Calculated properties

crystal, symmetry, case, method, remark, V/N [Å³/atom], experimental value
C34H28N4, C2/m, -, MACE-MPA-0+D3(BJ) (machine-learned potential), -, 10.1, "volume = 10.25 Å³/atom (296 K, diffraction)"
NbV2C, Cmcm, -, PET-OMat-S (machine-learned potential), -, 12.0, -
Ta2Mo2CN3, P3m1, -0.5% uniaxial strain along [0001], r2SCAN, -, 10.5, -
BaAgGa2, Cmcm, -, PET-OMAD-S (machine-learned potential), -, 24.1, -
HfZrSnTe6, P3m1, -, r²SCAN+rVV10, -, 31.8, -
Mn3Pd4, C2/m, -, PET-OMat-S (machine-learned potential), not the ground state, 15.2, -
ZrNbCr2Ge2, P4mm, -, PBEsol, -, 15.1, -
Sn2MoSe2Te4, P3m1, -, r²SCAN+rVV10, -, 26.9, -
hcp Cd, -, at 1.5 GPa, r2SCAN, "doubtful: the k-mesh, or the interpolation on it, may be too coarse", 21.0, Cd (P63/mmc) at ambient pressure: volume = 21.59 Å³/atom (diffraction)
ZnSnO3, P4/mbm, -, PBEsol, -, 11.8, -
MgMnSe2, P4/mmm, at 2.5 GPa, r2SCAN, not the ground state, 19.8, -
SrSnO3, Imma, at 5 GPa, rigid-ion Morse (force field), -, 13.0, SrSnO3 (Pnma) at ambient pressure: volume = 13.13 Å³/atom (diffraction)
CoAlGe, P4_2/mmc, -, PBEsol, -, 14.4, -
ordered AlAs0.5Sb0.5, Aem2, -, PBEsol, -, 25.9, -
Cu3CdHfO6, R3m, -, MACE-MPA-0 (machine-learned potential), -, 13.1, -
Mn2CoAl3, P4/mmm, -1.5% biaxial strain in the (001) plane, PET-OMat-S (machine-learned potential), -, 12.5, -
Pt2PbGa2, P6_3/mmc, -, HSE06, -, 19.3, -
Ti2SiGe, Pmmm, -, PET-OMat-S (machine-learned potential), -, 15.5, -
MoAu5, P-62m, +2% biaxial strain in the (0001) plane, r2SCAN, -, 17.6, -
Co2Al5, P6_3/mmc, +1.6% biaxial strain in the (11-20) plane, r2SCAN, -, 13.7, unstrained Co2Al5 (P63/mmc): volume = 13.67 Å³/atom (diffraction)
ZnRhSi2, Pmmn, -, HSEsol, -, 14.2, -
CsCdCO3F, P-6m2, -, SevenNet-0+D3(BJ) (machine-learned potential), -, 15.9, -
pyrite-type PbO2, Pa-3, -, r2SCAN, -, 12.9, PbO2 (P42/mnm): volume = 13.88 Å³/atom (diffraction)
TiMo2NiSi4, Pm, -, SevenNet-l3i5 (machine-learned potential), -, 14.0, -
AgZnBi, C2/m, -1.2% biaxial strain in the (010) plane, PET-OMat-S (machine-learned potential), -, 22.9, -
CH4P2S, P2_12_12, at 0.5 GPa, HSE06+D3, -, 15.6, -
CdIn2GeBi4, I-42m, -, MACE-MPA-0 (machine-learned potential), -, 37.6, -
Sc3Hf2N4, R-3m, +1% uniaxial strain along [0001], PET-OMat-S (machine-learned potential), -, 13.1, -
ZrMoSnS6, P3m1, -, r²SCAN+rVV10, -, 21.1, -
Hg2NI, P6_3/mmc, -, r2SCAN, -, 28.6, -
ordered Mg0.5Zn0.5Se, I-42d, -, r2SCAN, -, 24.4, -
NbOF2, P4/mmm, -, LDA, -, 15.5, -